Calculated properties

When Ni3Co5 (Cmmm) is calculated with PBEsol+SOC, the DOS within ~0.2 eV of EF is 1.132 states/eV per atom, the highest spin moment of any atom is 1.674 Bohr magnetons and the magnitude of the largest atomic orbital magnetic moment is 0.079 Bohr magnetons.
When Ni3N (P6322) is calculated with OFR2, the DOS within ~0.2 eV of EF is 0.602 states/eV per atom.
When Al2Mg6Sr (P4/mmm) (under biaxial strain of +1.5% in the (001) plane) is calculated with rSCAN, the cell volume per atom is 24 Å^3/atom.
When PdCsC2N2Br (I4/mmm) (at p = 8 GPa) is calculated with DFT-LDA, the cell volume per atom is 19 Å^3/atom.
When Ba3In2O6 (I4/mmm) (-2.4% biaxial strain in the (001) plane, other dimensions held) is calculated with DFT-LDA, the computed smallest direct gap is 1.652 eV.
We ran r2SCAN meta-GGA on Sc4P3S (Cmmm) (biaxially strained by +1.6% in the (100) plane, cell otherwise fixed) and found that its nearest-neighbor distance averaged over all atoms is 2.658 Å, its minimum first-shell distance around Sc is 2.638 Å and its longest Sc–neighbour distance in the first coordination sphere is 2.716 Å.
When NiFeP (P-62m) (constrained to the FeNiAs lattice) is calculated with WC, the net magnetization is 0.5 μ_B/atom.
When HgAg2S2 (P21/c) is measured, the volume is 20.34 Å³/atom (diffraction). When imiterite (HgAg2S2) (P21/c) is calculated with SOGGA, the cell volume per atom is 19 Å^3/atom.
When PtSrTeO6 (P312) is calculated with N12, the formation energy from the elements is -1.4 eV per atom.
We ran r²SCAN+SOC on NiLaO3 (R-3c) (under biaxial strain of +1.5% in the (0001) plane) and found that its DOS within ~0.2 eV of EF is 0.318 states/eV per atom, its ΔE vs. the undeformed cell is 4.948 meV atom⁻¹ and its avg. in-plane stress (+ = tension) is 4.701 GPa.
When Al2CdSiO6 (R3) is calculated with r2SCAN meta-GGA (remark: doubtful: the result may have an error that comes from the set-up or the analysis), the Al-site bond distance averaged over the first neighbor shell is 1.922 Å.
We ran DFT (PBEsol) on SnGa5Ba5 (P-6m2) (under biaxial strain of +2.4% in the (0001) plane) and found that its cell volume per atom is 31 Å^3/atom.
We ran r2SCAN meta-GGA on ε-Bi2O3 (under biaxial strain of -1.2% in the (001) plane) and found that its longest O–neighbour distance in the first coordination sphere is 2.673 Å and its ε⊥ (normal to the (001) plane) is 0.355 %.
Experiment gives HfSi (FeB type, Pnma) a density of 10.27 g/cm³. We ran r2SCAN meta-GGA on HfSi (Cmmm) and found that its mass per unit volume is 9.818 g/cm³, its nearest-neighbor distance averaged over all atoms is 2.702 Å, its a-axis length is 3.868 Å, its lattice parameter b is 4.786 Å, its c-axis lattice parameter is 3.775 Å and its average distance from the Hf site to its 12 nearest neighbors is 2.942 Å.
We ran DFT (PBEsol) on ZnSrF4 (I41/a) (biaxially strained by +1.5% in the (100) plane, cell otherwise fixed) and found that its computed band gap is 5.0 eV.
When MnNaAsO4 (I-4) (moments aligned in the same direction) is calculated with DFT (PBEsol), the highest spin moment of any atom is 4.326 Bohr magnetons.
When CoHf6Te2 (P-62m) is calculated with PET-OMat-S (machine-learned potential), the cell volume per atom is 21 Å^3/atom.
When MgAgScSe3 (Cm) is calculated with DFT (PBEsol), the polycrystalline shear modulus in the Voigt-Reuss-Hill approximation is 8.58 GPa, the Hill-averaged Young's modulus is 24.38 GPa, the ν (Hill average) is 0.421, the polycrystalline longitudinal elastic wave velocity vl is 3.822 km s⁻¹ and the vt (polycrystal) is 1.409 km s⁻¹.
When Mo5Nb3 (P4/mmm) is calculated with HSE06 hybrid DFT, the elastic tensor component C33 is 446.4 GPa, the elastic tensor component C44 is 88.65 GPa, the ν (Hill average) is 0.308, the polycrystalline longitudinal elastic wave velocity vl is 6.380 km s⁻¹, the vt (polycrystal) is 3.363 km s⁻¹ and the θD from the mean sound velocity is 442.5 K.
We ran PBEsol+DMFT on LuNi6Se8 (Fm-3m) (on the lattice of LuCu6Se8) and found that its computed band gap is 0.0 eV.
We ran HSE06 hybrid DFT on RbAsI4O12 (C2) and found that its mass per unit volume is 4.425 g/cm³, its nearest-neighbor distance averaged over all atoms is 1.852 Å, its a-axis length is 13.26 Å, its lattice parameter b is 5.721 Å, its c-axis lattice parameter is 9.000 Å and its cell angle beta (conventional cell) is 109.0 deg.
We ran r²SCAN+rVV10 on Sn3CuNi3 (Cm) and found that its computed band gap is 0.0 eV.
We ran HSE06 hybrid DFT on KN3 (R-3m) and found that its computed band gap is 5.5 eV.
We ran SCAN on InPSTe2 (Imm2) (at p = 2 GPa) and found that its DOS within ~0.2 eV of EF is 0.366 states/eV per atom.
In the lab, unstrained FeBO3 (R-3c) shows an ordered moment of 4.7 μB (for Fe, 77 K). We ran DFT-LDA on calcite-type FeBO3 (R-3c) (+1% axial strain in the [0001] direction) and found that its highest spin moment of any atom is 4.011 Bohr magnetons.
We ran AM05 on BiCu2SbS2F4 (Amm2) (remark: doubtful) and found that its hole effective mass mh* harmonically averaged over directions is 2.741 m0.
We ran DFT (PBEsol) on theta-CuAl2 and found that its DOS within ~0.2 eV of EF is 0.344 states/eV per atom.
When ZrZn2Ga (P63/mmc) is calculated with r²SCAN-L (remark: doubtful: it includes the strain energy of another functional's geometry), the formation energy from the elements is -0.1 eV per atom.
When Fe2LaBaO6 (P4/mmm) is calculated with PET-OMat-S (machine-learned potential) (remark: without LO-TO splitting), the ω_max(Γ) is 525 cm⁻¹.
When Hg4Se3Te (R3m) (under biaxial strain of +2% in the (0001) plane) is calculated with CHGNet 0.3.0 (machine-learned potential), the cell volume per atom is 32 Å^3/atom.
When TiCoY2O6 (R-3) is calculated with DFT (PBEsol), the cell volume per atom is 11 Å^3/atom.
When Cs2ScBr5 (P4/mmm) is calculated with r2SCAN meta-GGA, the cell volume per atom is 41 Å^3/atom.